We ran DFT (PBEsol) on NbTiMo4 in P3m1 and found that its bulk modulus B is 234 GPa.
When CsIn₅Bi₂ in P3m1, trigonal is calculated with optB88-vdW (remark: doubtful), the density of states N(E) averaged over approximately E_F ± 0.2 eV is 0.541 states/eV per atom.
We ran DFT (r2SCAN) on ScW₅ in P2/m, monoclinic and found that its unit cell dimension a is 4.490 angstrom, its b is 4.525 angstrom, its c is 5.333 angstrom, its mass per unit volume is 16.28 g/cm3, its nearest-neighbor distance averaged over all atoms is 2.725 angstrom and its Sc–neighbour distance averaged over the 14 closest atoms is 2.966 angstrom.
When Mg₂SnSiN₄ in I-42m, tetragonal (external pressure of 2 GPa) is calculated with DFT (PBEsol), the static dielectric constant κ is 9.
When ZnAu₂Al in P6₃/mmc, hexagonal is calculated with SOGGA, the V/N is 17 Å^3/atom.
We ran hybrid DFT (HSE06) on Ag₃PdNi in P2/m, monoclinic (remark: doubtful) and found that its enthalpy of formation is 0.0 eV/atom.
When PbSi₃CGe₃ in Pmm2, orthorhombic (biaxially strained by +2.4% in the (100) plane) is calculated with PET-MAD-S 1.6 (machine-learned potential), the V/N is 21 Å^3/atom.
We ran hybrid DFT (HSE06) on Bi2Sn3P6 in R3m and found that its theoretical bandgap energy is 0.0 eV.
We ran DFT-LDA on Y₂Ti₂SiGe in Imma, orthorhombic and found that its density of states N(E) averaged over approximately E_F ± 0.4 eV is 1.091 states/eV per atom.
We ran MACE-MPA-0 (machine-learned potential) on Rh₂Ni₂MgIn₃ in Fmmm, orthorhombic and found that its modulus of rigidity (Hill average) is 43.08 GPa, its Young's modulus (Voigt–Reuss–Hill average) is 115.8 GPa, its highest zone-center phonon frequency of the computed cell is 268.1 cm-1, its ΔE_mix vs. P4/mmm RhNiMg₂ and P4/mmm RhNiIn₂ is -46.80 meV/atom, its Poisson's ratio from the Hill-averaged bulk and shear moduli is 0.344 and its longitudinal sound velocity v_l (polycrystalline) is 4.495 km s⁻¹.
We ran DFT (PBEsol) on Ag₂HgGeTeS₃ in Cm, monoclinic and found that its density of states N(E) averaged over approximately E_F ± 0.4 eV is 0.109 states/eV per atom, its highest zone-center phonon frequency of the computed cell is 359.5 cm-1 and its ΔE_mix vs. I-42m Ag₂HgGeS₄ and I-42m Ag₂HgGeTe₄ is 12.54 meV/atom.
When SnGe₇Si₄ in P1, triclinic is calculated with DFT (PBEsol) (remark: doubtful: the gap is so narrow that the bands may be inverted), the conduction-band effective mass is 0.07 m0.
We ran GFN1-xTB (tight binding) on SiGe₃C₆ in Cm, monoclinic and found that its theoretical bandgap energy is 0.9 eV.
When Y2SnN2 in I4/mmm is calculated with DFT (r2SCAN) (remark: doubtful), the unscreened plasma frequency along c is 1.467 eV and the product of resistivity and electron mean free path, averaged over directions is 25.94 10⁻¹⁶ Ω m².
When YAu₃B₂ in P6/mmm, hexagonal is calculated with hybrid DFT (HSE06), the theoretical bandgap energy is 0.0 eV.
We ran M05 on GeC in P6₃mc, hexagonal (lattice parameters set to SiC values) and found that its theoretical bandgap energy is 4.2 eV.
When TiS₂ in C2/m, monoclinic is calculated with DFT (PBEsol), the theoretical bandgap energy is 0.0 eV. Measurements on TiS2 (C6, P-3m1) find an optical gap of 0.7 eV (298 K, Ti1+xS2, x near 0).
We ran hybrid DFT (HSE06) on TiCr₅ in C2/m, monoclinic (biaxially strained by -2.4% in the (010) plane) (remark: without LO-TO splitting) and found that its ω_max(Γ) is 394 cm-1.
We ran DFT-LDA on Ta₂NbSi₂ in P4/mbm, tetragonal (remark: doubtful: it includes the strain energy of another functional's geometry) and found that its enthalpy of formation is -0.6 eV/atom.
We ran PET-OMat-S (machine-learned potential) on AuCu5 in P-62m and found that its V/N is 13 Å^3/atom.
When IrAl5 in Pmmm is calculated with DFT (r2SCAN), the density of states N(E) averaged over approximately E_F ± 0.2 eV is 0.348 states/eV per atom.
When IBr in P2₁/c, monoclinic (external pressure of 1 GPa) is calculated with rVV10, the unit cell dimension a is 11.87 angstrom, the b is 4.203 angstrom, the c is 12.80 angstrom, the mass per unit volume is 4.991 g/cm3, the nearest-neighbor distance averaged over all atoms is 2.694 angstrom and the shortest I–X distance (X in the first shell) is 2.624 angstrom. As measured, IBr (Cmc21) at ambient pressure has a density of 4.4157 g/cm³ (273 K).
We ran PET-OMat-S (machine-learned potential) on V₆CrMo₃ in Amm2, orthorhombic and found that its bulk modulus B is 204 GPa.
We ran rigid-ion Morse (force field) on MgO (-0.8% [110] uniaxial strain) and found that its V/N is 9 Å^3/atom. When unstrained MgO (Fm-3m) is measured, the volume is 9.34 Å³/atom (296 K, diffraction).